Hf3Al2B4 [R32], -1.6% uniaxial strain along [1-100]; HISS; calculated VBM–CBM gap 0.0 eV
InAl3P3Sb [Pmm2]; r2SCAN-L; V/N 24 Å³ per atom
BeAg₂SiSe₄ [I4̄, tetragonal]; PBEsol; E<sub>form</sub> -0.4 eV atom⁻¹
KZrO3 [C2/m]; HSE06 (remark: doubtful: two programs disagree under PBEsol); calculated VBM–CBM gap 4.9 eV
Mg2GeO4 [Cmc21], on the lattice of Mg2SiO4; HSE06; calculated minimum vertical band gap 6.090 eV [measured: Mg2GeO4 (spinel, Fd-3m): optical gap 5.1 eV (film, spectroscopic ellipsometry)]
SiGeO<sub>4</sub> [Pnc2]; r2SCAN+D3(BJ)-ATM; low-frequency dielectric constant 12
VFeRhPt [Pmmm], +1% uniaxial strain along [001], other dimensions held; r2SCAN (remark: doubtful); mean density of states in a window of roughly ±0.2 eV centred on E<sub>F</sub> 0.513 states/eV per atom; Fermi velocity averaged over the Fermi surface 3.891 10⁵ m/s; spin polarisation of the electronic states near the Fermi level -75.25 %; maximum spin magnetic moment on a single atom 3.172 Bohr magnetons; strain energy per atom 1.361 meV per atom; stress along the uniaxial loading direction (positive for tension) 3.027 GPa
TiW<sub>2</sub>Pt [Ama2]; r2SCAN+SOC; E<sub>form</sub> -0.3 eV atom⁻¹
Ti<sub>4</sub>ZrN<sub>4</sub> [I4/m]; rev-vdW-DF2; mean density of states in a window of roughly ±0.2 eV centred on E<sub>F</sub> 0.485 states/eV per atom
Pb4SSe2Te [R3m], at 6 GPa; PBE0; calculated minimum vertical band gap 1.067 eV
Co2PdPt5 [I4/mmm], +1.2% uniaxial strain along [001]; r2SCAN; mean transverse strain ε<sub>trans</sub> -0.413 %
Al<sub>4</sub>P<sub>3</sub>As [Amm2]; LDA; bulk modulus B 85 GPa
Ba<sub>6</sub>HfO<sub>8</sub> [Fm-3m], at 4 GPa; r2SCAN; low-frequency dielectric constant 20
CsKBiF<sub>6</sub> [P3m1]; LDA; V/N 16 Å³ per atom
MnO [P42/mmc]; PBEsol (remark: not the ground state; without LO-TO splitting); highest Γ-point phonon frequency 629 1/cm [measured: MnO (rhombohedrally distorted rock salt, type-II antiferromagnetic, Fm-3m): highest zone-centre phonon 293.6 cm⁻¹ (single crystal, 4.3 K, inelastic neutron scattering)]
YLuV<sub>2</sub>O<sub>8</sub> [I-4]; DD-RSH-CAM; calculated minimum vertical band gap 5.490 eV
Cd<sub>2</sub>Zn<sub>3</sub>S<sub>2</sub>Se<sub>3</sub> [R3m]; Stillinger-Weber (force field) (remark: without LO-TO splitting); highest Γ-point phonon frequency 428 1/cm
Pb<sub>3</sub>Sn<sub>3</sub>SeS<sub>5</sub> [Cm], +1.5% biaxial strain in the (100) plane; PBEsol; V/N 26 Å³ per atom
LaInSe2 [P21]; HSE06; calculated minimum vertical band gap 0.555 eV
YSH [P63/mmc]; PET-OMat-S (machine-learned potential); E<sub>form</sub> -1.6 eV atom⁻¹
Cd<sub>4</sub>Zn<sub>2</sub>SeS<sub>3</sub>Te<sub>2</sub> [C2], -4.5% biaxial strain in the (001) plane, other dimensions held; HSE06; wavenumber of the lowest-lying optical phonon at the Brillouin zone centre (negative if imaginary) 24.53 1/cm
SrInAlSe<sub>4</sub> [P4/nbm]; r2SCAN; E<sub>form</sub> -1.3 eV atom⁻¹
KClF<sub>6</sub> [R-3], +2.25% uniaxial strain along [11-20]; r2SCAN+D3(BJ) (remark: without LO-TO splitting); highest Γ-point phonon frequency 573 1/cm
Hg<sub>2</sub>Ge<sub>2</sub>P<sub>3</sub>As [C2]; HSEsol; electron effective mass 0.05 m0